DFT results

triclinic Al$_2$Ge$_4$O$_{11}$ (P$\bar{1}$)
functional: MACE-MPA-0+D3(BJ) (machine-learned potential)
remark: without LO-TO splitting
top zone-centre optical mode: 1026 cm-1

monoclinic TiC$_2$O$_6$ (C2)
functional: SevenNet-l3i5 (machine-learned potential)
remark: without LO-TO splitting
top zone-centre optical mode: 1097 cm-1

AlGaSb2 (P-4m2)
functional: r²SCAN+D4
remark: without LO-TO splitting
top zone-centre optical mode: 334 cm-1

α-MgCl$_2$ (R$\bar{3}$m)
functional: MACE-MPA-0+D3(BJ) (machine-learned potential)
remark: without LO-TO splitting
top zone-centre optical mode: 325 cm-1

tetragonal Li$_2$SrTa$_2$S$_7$ (I4/mmm)
functional: PET-OMAD-S (machine-learned potential)
remark: without LO-TO splitting
top zone-centre optical mode: 411 cm-1

orthorhombic B$_3$AlP$_3$Sb (Amm2)
functional: PET-MAD-S 1.6 (machine-learned potential)
remark: without LO-TO splitting
top zone-centre optical mode: 693 cm-1

trigonal SnSi$_3$ (P$\bar{3}$m1), under biaxial strain of -1.5% in the (10$\bar{1}$0) plane
functional: RPBE
remark: without LO-TO splitting
top zone-centre optical mode: 479 cm-1

GeO2 (P6422), on the lattice of TiO2
functional: DFT-PBEsol
remark: without LO-TO splitting
top zone-centre optical mode: 823 cm-1
measured: unstrained GeO2 (rutile-type, P42/mnm): highest zone-centre phonon 873 cm⁻¹ (300 K, micro-Raman spectroscopy)

TiS (P63/mmc), +0.75% biaxial strain in the (0001) plane
functional: PET-OMAD-S (machine-learned potential)
remark: without LO-TO splitting
top zone-centre optical mode: 351 cm-1

Mo2CoAl (F-43m)
functional: MACE-MPA-0 (machine-learned potential)
remark: without LO-TO splitting
top zone-centre optical mode: 300 cm-1

InGaS2 (R3m)
functional: PET-OMat-S+D3(BJ) (machine-learned potential)
remark: without LO-TO splitting
top zone-centre optical mode: 319 cm-1

InAlO3 (R-3c)
functional: SevenNet-l3i5 (machine-learned potential)
remark: without LO-TO splitting
top zone-centre optical mode: 697 cm-1

rhombohedral BaAl$_2$ZrO$_6$ (R32)
functional: MACE-MPA-0+D3(BJ) (machine-learned potential)
remark: without LO-TO splitting
top zone-centre optical mode: 749 cm-1

HfSSe (P3m1)
functional: optB88-vdW
remark: without LO-TO splitting
top zone-centre optical mode: 302 cm-1

tetragonal Co$_2$GaAl (P4/mmm), +3% [110] uniaxial strain
functional: PET-OMat-S (machine-learned potential)
remark: without LO-TO splitting
top zone-centre optical mode: 347 cm-1

ScNbO4 (I-4m2)
functional: SevenNet-l3i5 (machine-learned potential)
remark: without LO-TO splitting
top zone-centre optical mode: 634 cm-1

tetragonal Ga$_3$NAs$_2$ (I$\bar{4}$m2)
functional: DFT-PBEsol
remark: without LO-TO splitting
top zone-centre optical mode: 435 cm-1

monoclinic SiCl$_3$ (C2/m)
functional: rev-vdW-DF2
remark: without LO-TO splitting
top zone-centre optical mode: 597 cm-1

zinc-blende GaAs, -1.5% [111] uniaxial strain
functional: GFN1-xTB (tight binding)
remark: without LO-TO splitting
top zone-centre optical mode: 221 cm-1
measured: unstrained GaAs (F-43m): highest zone-centre phonon 269 cm⁻¹ (far-infrared ellipsometry)

InSbSe2Te (R3m)
functional: optB88-vdW
remark: without LO-TO splitting
top zone-centre optical mode: 180 cm-1

trigonal HgZnS$_2$ (P3m1), under biaxial strain of -1% in the (10$\bar{1}$0) plane
functional: PET-OMAD-S+D3(BJ) (machine-learned potential)
remark: without LO-TO splitting
top zone-centre optical mode: 346 cm-1

cubic diamond (C), (001) biaxial strain, ε$_∥$ = +3.6%, ε$_⊥$ = 0
functional: PET-MAD-S 1.6 (machine-learned potential)
remark: without LO-TO splitting
top zone-centre optical mode: 1225 cm-1
measured: unstrained C (diamond, Fd-3m): highest zone-centre phonon 1332 cm⁻¹ (single crystal, Raman)

Mg3Sb2 (P-3m1), +1% biaxial strain in the (11-20) plane
functional: PET-OMat-S (machine-learned potential)
remark: without LO-TO splitting
top zone-centre optical mode: 235 cm-1

hcp Fe (P63/mmc)
functional: DFT-PBE
remark: doubtful; without LO-TO splitting
top zone-centre optical mode: 324 cm-1